HSE06 hybrid DFT predicts that trigonal Rb2KAlF6 (No. 164) has an atomic volume of 21.3 Å^3/atom.
r2SCAN meta-GGA gives Ca2Ag3Zn14 (R3m) an atomic volume of 16.4 Å^3/atom.
r2SCAN+D4 predicts that triclinic AsCl2F7 (No. 1) has an atomic volume of 17.8 Å^3/atom.
DFT (PBE) gives trigonal Sc2Ti3B4N3 (No. 164) an atomic volume of 9.6 Å^3/atom.
DFT (PBE) gives tetragonal Li3ScCu2Ge2 (No. 122) an atomic volume of 14.1 Å^3/atom.
Experimentally, Ag2PS3 (P212121) has a volume of 20.21 Å³/atom (diffraction). r2SCANh gives Ag2PS3 (C2/m) an atomic volume of 23.1 Å^3/atom.
r2SCAN meta-GGA gives monoclinic Zn3FeN3 (No. 6) an atomic volume of 11.6 Å^3/atom.
DFT (PBE) predicts that cubic Li3Si (No. 225) has an atomic volume of 14.5 Å^3/atom.
r2SCANh gives tetragonal TlAg2PS4 (No. 121) an atomic volume of 22.8 Å^3/atom.
HSEsol predicts that cubic CsKPbCl6 (No. 216) has an atomic volume of 30.1 Å^3/atom.
As measured, ThMg2 (Fd-3m) has a volume of 26.23 Å³/atom (diffraction). r2SCAN meta-GGA predicts that hexagonal ThMg2 (No. 191) has an atomic volume of 26.7 Å^3/atom.
r2SCAN meta-GGA predicts that tetragonal KCo4Be2As2 (No. 123) has an atomic volume of 14.7 Å^3/atom.